ZrAuGa in F-43m, cubic by DFT (LDA) -> lowest zone-centre optic mode frequency (negative when imaginary) 174.1 cm-1
Ga5As4Sb in R3m, rhombohedral by hybrid DFT (HSE06) -> formation energy -0.40 eV/atom
Ba2TlNbO6 in Fm-3m, cubic by PBE0 -> calculated band gap 4.58 eV
zirconium digermanide in Fddd, orthorhombic, lattice fixed to that of TaGe2 by hybrid DFT (HSE06) -> lowest zone-centre optic mode frequency (negative when imaginary) 126.5 cm-1
rock-salt ScS in Fm-3m, -0.75% uniaxial strain along [001] by M06-SX -> cell volume per atom 17.5 Å^3/atom [experiment: unstrained ScS (Fm-3m): volume = 17.23 Å³/atom (diffraction)]
NbMoB2 in Amm2, orthorhombic by optB88-vdW -> cell volume per atom 11.0 Å^3/atom
Se in C2/m, at 2 GPa by LC-ωPBE -> calculated band gap 4.04 eV [experiment: Se (grey selenium) at ambient pressure: band gap = 1.8 eV (300 K)]
ZrWCoSi2 in I-4m2, -1.5% biaxial strain in the (110) plane by SevenNet-l3i5 (machine-learned potential) (remark: without LO-TO splitting) -> highest Γ-point phonon frequency 524 cm-1
Cd4MgHgSe5Te in Cm, monoclinic by DFT (r2SCAN) -> formation energy -0.74 eV/atom
Ba2Sb in I4/mmm, tetragonal, -1% uniaxial strain parallel to [110] by DFT-PBEsol -> strain energy per atom 0.531 meV atom⁻¹, uniaxial stress (tension positive) -0.422 GPa
La3RuZn2 in P4/mmm by rev-vdW-DF2 -> cell volume per atom 25.4 Å^3/atom
TaAl in P6_3/mmc, hexagonal by DFT (r2SCAN) -> cell volume per atom 17.1 Å^3/atom
PdGe2 in Pnnm, orthorhombic by hybrid DFT (HSE06) -> cell volume per atom 17.5 Å^3/atom
dicobalt silicide in P-62m, hexagonal by DFT (r2SCAN) -> mass density 7.305 g/cc, mean NN distance 2.259 Å, length of lattice vector a 5.773 Å, c-axis length 3.448 Å, Co-site bond distance averaged over the first neighbor shell 2.471 Å [experiment: Co2Si (C37, Pnma): density = 7.28 g/cm³]
NiSi2 in Fm-3m, +1.2% biaxial strain in the (111) plane by GFN1-xTB (tight binding) -> lowest zone-centre optic mode frequency (negative when imaginary) 167.1 cm-1
orthorhombic SrCuO2, -1% equibiaxial strain in (010) by DFT-PBEsol -> strain energy per atom 1.455 meV atom⁻¹, avg. in-plane stress (+ = tension) -1.577 GPa